Calculated properties

CrRuIrGa (No. 160), +1% uniaxial strain parallel to [1-100] | PET-OMat-S (machine-learned potential) | volume 13.9 Å³ per atom
RbAuSe (No. 63), under biaxial strain of -1% in the (001) plane | PET-OMAD-S+D3(BJ) (machine-learned potential) | volume 28.3 Å³ per atom [observed: unstrained RbAuSe (Cmcm): volume = 31.76 Å³/atom (diffraction)]
Pd2Ir3Ni2 (No. 160) | MS0 | calculated band gap Eg 0.00 eV
CaAuGa6 (No. 123), under biaxial strain of -1.5% in the (001) plane | DFT (PBEsol) | strain energy per atom 0.128 meV per atom | average in-plane stress (tensile positive) -0.214 GPa
CrPt5 (No. 65) | MGGAC | magnetization M 0.64 μ_B/atom
montroydite (HgO) (No. 62) | MACE-MPA-0+D3(BJ) (machine-learned potential) | volume 16.9 Å³ per atom [observed: volume = 16.07 Å³/atom (diffraction)]
NbSe2Cl2, 2D slab, uniaxially strained in-plane by +1%, normal to a shortest lattice vector | DFT (LDA) | electron effective mass m* 1.40 m₀
Ti4CoCu (P4/mmm) | EAM (force field) (remark: doubtful: it relaxed to a cell whose proportions differ from the given one's by over 8%) | volume 15.6 Å³ per atom
TaPt3 (No. 139) | hybrid DFT (HSE06) | lowest ω_opt(Γ) (< 0 if imaginary) 74.77 cm^-1
In2Al2PAs3 (No. 65), at p = 2 GPa | mBEEF | volume 19.5 Å³ per atom
Ti2Au4Cd3 (No. 164) | DFT (PBEsol) | calculated band gap Eg 0.00 eV
CaAu5Si2 (No. 71) | DFT (LDA) | calculated band gap Eg 0.00 eV